Simulation summary

| crystal | space group | system | functional | remark | result | measured |
|---|---|---|---|---|---|---|
| antiperovskite CdCNi3 | - | - | LDA | - | energy of formation 0.0 eV/atom | - |
| YSc2GaN4 | I4/mmm, No. 139 | (100) biaxial strain, ε = -3% | PBEsol | - | energy relative to the unstrained cell 32.05 meV/atom; mean in-plane stress, positive in tension -15.55 GPa | - |
| In4GaSbAs4 | I-4m2, No. 119 | - | TPSS | - | theoretical band gap 0.0 eV | - |
| LaFe4P12 | Im-3, No. 204 | - | MACE-MPA-0 (machine-learned potential) | - | volume 14 Å³/atom | volume 14.13 Å³/atom (diffraction) |
| CoFe | R-3m, No. 166 | - | r2SCAN | doubtful: it includes the strain energy of another functional's geometry | energy of formation 0.2 eV/atom | - |
| cubic GeTe | - | under 4 GPa | MACE-MPA-0 (machine-learned potential) | - | volume 25 Å³/atom | GeTe (Fm-3m) at ambient pressure: volume 26.81 Å³/atom (diffraction) |
| L21 Ni2CuSn | - | - | PBE | - | density of states at the Fermi level 0.569 states/eV per atom; mean Fermi velocity 6.066 10⁵ m/s; elastic constant C11 147.0 GPa; elastic constant C12 149.9 GPa; elastic constant C44 86.01 GPa | - |
| monoclinic In2Ge2O7 | - | under 7.5 GPa | revPBE+D3(BJ) | - | volume 13 Å³/atom | In2Ge2O7 (C2/m) at ambient pressure: volume 12.54 Å³/atom (diffraction) |
| La3TiAl2O9 | P4/mmm | +3% biaxial strain in the (001) plane, other dimensions held | PET-OMat-S (machine-learned potential) | - | energy relative to the unstrained cell 26.00 meV/atom; mean in-plane stress, positive in tension 11.12 GPa | - |
| KAsTe2 | P4/mbm | - | PBEsol | - | energy of formation -0.2 eV/atom | - |
| PF5 | P63/mmc, No. 194 | applied [1-100]–[0001] shear of +2.25% | r2SCAN+D3(BJ) | - | energy relative to the unstrained cell 0.092 meV/atom; shear stress 0.086 GPa | - |
| WMoIrCoCu4 | Amm2, No. 38 | (001) biaxial strain, ε = -1% | PET-OMat-S (machine-learned potential) | - | volume 13 Å³/atom | - |
| Hf2ZrTiN4 | Cm, No. 8 | (001) biaxial strain, ε = -3% | LDA | - | lattice constant a 10.04 Å; lattice constant b 3.033 Å; lattice constant c 5.554 Å; density 11.03 g/cm³; mean distance to the nearest neighbour 2.142 Å; shortest distance from Hf to its first shell of neighbours 2.144 Å | - |
| orthorhombic OsB2 | Pmmn, No. 59 | under 4 GPa | SCAN | - | density of states within about 0.2 eV of the Fermi level 0.179 states/eV per atom | - |
| Hf2TiVO8 | Cm, No. 8 | - | PBEsol | - | energy of formation -3.1 eV/atom | - |
| TaNbN | P3m1, No. 156 | using the TaNbC cell parameters | PBE | - | theoretical band gap 0.0 eV | - |
| Si-XII | - | - | PBE | - | shear modulus (Hill average) 63.84 GPa; Young's modulus (Hill average) 151.3 GPa; energy relative to the Cmcm structure 69.38 meV/atom; Poisson's ratio (Hill average) 0.185; Vickers hardness (empirical estimate) 9.639 GPa; longitudinal speed of sound in a polycrystal 8.033 km/s | Si (Fd-3m): shear modulus 66.5 GPa, Poisson's ratio 0.279, microindentation hardness 1150 kgf/mm², longitudinal speed of sound 9.05 km/s; Si (phase not stated): Young's modulus 165 GPa (melt-infiltrated phase in SiC/SiC composite matrix, nanoindentation) |
| LiWO3 | Pm-3m | - | LDA | - | volume 11 Å³/atom | - |
| NbSSe | P-3m1 | - | GFN1-xTB (tight binding) | - | density of states within about 0.2 eV of the Fermi level 1.521 states/eV per atom | - |
| Bi2Te3 | R-3m, No. 166 | biaxially strained by +1.5% in the (0001) plane, cell otherwise fixed | GFN1-xTB (tight binding) | - | energy relative to the unstrained cell 5.255 meV/atom; mean in-plane stress, positive in tension 1.732 GPa | - |
| EuO | Fm-3m, No. 225 | [111] axis strained uniaxially by +1% | MACE-MPA-0 (machine-learned potential) | - | energy relative to the unstrained cell 0.767 meV/atom; uniaxial stress, positive in tension 1.498 GPa | - |
| NdFeNi4 | P-6m2, No. 187 | under 12 GPa | PBEsol | - | lattice constant a 4.743 Å; lattice constant c 3.850 Å; density 9.627 g/cm³; mean distance to the nearest neighbour 2.425 Å; shortest distance from Ni to its first shell of neighbours 2.362 Å; longest distance from Ni to its first shell of neighbours 2.373 Å | - |
| NbW2S6 | - | sheet, +1.2% uniaxial strain along a shortest lattice vector | PBEsol | - | work function 5.8 eV | - |
| CoNiAl | F-43m, No. 216 | - | LDA | - | density of states within about 0.2 eV of the Fermi level 1.629 states/eV per atom; mean Fermi velocity 1.629 10⁵ m/s; spin polarisation near the Fermi level -68.48 %; largest spin moment on one atom 1.090 μB | - |